Computed values

DFT (PBEsol) run on orthorhombic ordered Ba0.5Sr0.5ZrO3 in Amm2, no. 38, +3.38% shear strain between [100] and [010] finished: average electron effective mass = 0.50 m₀
GFN1-xTB (tight binding) run on monoclinic Ge5Si7 in Cm, no. 8, -0.5% biaxial strain in the (001) plane (remark: doubtful: the gap is so narrow that the bands may be inverted) finished: average electron effective mass = 0.28 m₀
GLLB-SC run on cubic BaTiO3 finished: average electron effective mass = 0.76 m₀; vs lab value: BaTiO3 (P4mm): electron mass = 6.5 m_e
DFT-LDA run on tetragonal GeZrO4 in P-4m2, no. 115 finished: average electron effective mass = 0.24 m₀
LAK run on Mg3Zn3S5Se in P3m1, -0.75% uniaxial strain along [11-20] finished: average electron effective mass = 0.26 m₀
DFT (PBEsol) run on rhombohedral AgAu3O2 in R-3m, no. 166 finished: average electron effective mass = 0.76 m₀
r2SCAN meta-GGA run on orthorhombic Al3B5N8 in Pmm2, no. 25 finished: average electron effective mass = 0.66 m₀
DFT (PBEsol) run on α-AlPO4, at 15 GPa finished: average electron effective mass = 0.46 m₀
WC run on orthorhombic ordered PbZr0.5Ti0.5O3 in Pmm2, no. 25, -0.8% biaxial strain in the (001) plane (remark: doubtful) finished: average electron effective mass = 0.97 m₀
RPBE run on Hf2Sn3O10 in R-3m finished: average electron effective mass = 0.29 m₀
r2SCAN+D3(BJ) run on orthorhombic Sb2Se3 in Pnma, no. 62, +3% biaxial strain in the (100) plane, other dimensions held finished: average electron effective mass = 0.35 m₀; vs lab value: unstrained Sb2Se3 (Pnma): electron mass = 2.2 m_e
r2SCAN meta-GGA run on monoclinic CSn2N4 in Pm, no. 6 finished: average electron effective mass = 0.18 m₀
DFT-LDA run on trigonal PbCdS2 in P3m1, no. 156 finished: average electron effective mass = 0.37 m₀
DFT (PBEsol) run on tetragonal BaPbSn2O6 in P4/mmm, no. 123 finished: average electron effective mass = 0.23 m₀
WC run on sphalerite ZnTe, +3.6% biaxial strain in the (001) plane finished: average electron effective mass = 0.06 m₀; vs lab value: unstrained ZnTe (F-43m): electron mass = 0.13 m_e
WC run on tetragonal NaLaSn2O6 in I-42m, no. 121 finished: average electron effective mass = 0.28 m₀
PBE+U run on Zn2TiGeO6 in R3 finished: average electron effective mass = 0.44 m₀
DFT (PBEsol) run on MgZn5O6 in P3m1, +1.5% uniaxial strain along [1-100] finished: average electron effective mass = 0.18 m₀
DFT (PBE) run on trigonal La2YLuO6 in P3m1, no. 156, +1% uniaxial strain along [11-20] (remark: doubtful) finished: average electron effective mass = 1.62 m₀
DFT (PBEsol) run on orthorhombic AlTaO4 in Pbcn, no. 60, +0.5% biaxial strain in the (001) plane finished: average electron effective mass = 0.87 m₀
DFT (PBE) run on Na2SnBr3I3 in Fmm2 finished: average electron effective mass = 0.45 m₀
mBJ run on tetragonal ordered CaHf0.5Zr0.5O3 in P4/mmm, no. 123, on the lattice of Sr2HfZrO6 finished: average electron effective mass = 0.66 m₀
SCAN run on orthorhombic ZrO2 in Pbcn, no. 60 finished: average electron effective mass = 1.61 m₀
DFT-LDA run on monoclinic RbSO2F in P21/m, no. 11, +1% biaxial strain in the (001) plane (remark: doubtful) finished: average electron effective mass = 1.84 m₀